{"compound": "NbRuRhCu", "space_group": "#47", "method": "MACE-MPA-0 (machine-learned potential)", "remark": "without LO-TO splitting", "highest optical phonon frequency at Γ [cm-1]": 229}
{"compound": "AgZr3", "space_group": "#139", "method": "r²SCAN", "electronic density of states near the Fermi level (within about 0.2 eV) [states/eV per atom]": 1.148, "mean magnitude of the group velocity on the Fermi surface [10⁵ m/s]": 2.897, "directionally averaged resistivity–mean free path product [10⁻¹⁶ Ω m²]": 12.15, "bulk resistivity × MFP, basal plane [10⁻¹⁶ Ω m²]": 11.73, "c-axis resistivity–mean free path product [10⁻¹⁶ Ω m²]": 13.08}
{"compound": "Cs4Li4PoTe3", "space_group": "#107", "method": "HSE", "calculated energy gap [eV]": 2.83}
{"compound": "ordered GaP0.875As0.125", "space_group": "#156", "method": "GGA-PBEsol", "calculated lowest direct bandgap [eV]": 0.976}
{"compound": "NbAgCoNi3", "space_group": "R3m", "method": "PBEsol+DMFT", "calculated energy gap [eV]": 0.00}
{"compound": "LiO", "space_group": "#136", "system": "external pressure of 5 GPa", "method": "DFT-LDA", "volume per atom [A^3/atom]": 8.3, "experimental value": "LiO (P63/mmc) at ambient pressure: volume = 8.47 Å³/atom (diffraction)"}
{"compound": "HgPbS", "space_group": "#31", "method": "r²SCAN", "remark": "without LO-TO splitting", "highest optical phonon frequency at Γ [cm-1]": 222}
{"compound": "Ga4NP2As", "space_group": "#8", "method": "MACE-MPA-0 (machine-learned potential)", "frequency of the lowest Γ-point optical mode (negative values denote imaginary frequencies) [cm-1]": 77.55}
{"compound": "TiVS2Te2", "space_group": "#187", "method": "rVV10", "magnetization M [μ_B/atom]": 0.18}
{"compound": "HfAgNiAl", "space_group": "P63mc", "method": "HSE", "formation energy from the elements [eV/atom]": -0.32}
{"compound": "BaMg4Ge3", "space_group": "#123", "method": "PET-OMAD-S (machine-learned potential)", "elastic stiffness constant C44 [GPa]": 37.82, "Poisson's ratio νH in the Hill approximation": 0.202, "longitudinal sound speed in the polycrystalline material [km s⁻¹]": 4.758, "transverse sound velocity vt of the polycrystalline aggregate [km s⁻¹]": 2.906, "Debye temperature from elastic wave velocities [K]": 335.5}
{"compound": "Ba2HfO4", "space_group": "#139", "method": "GGA-PBEsol", "frequency of the lowest Γ-point optical mode (negative values denote imaginary frequencies) [cm-1]": 82.00, "lattice thermal conductivity perpendicular to the c axis at 300 K [W m-1 K-1]": 3.358}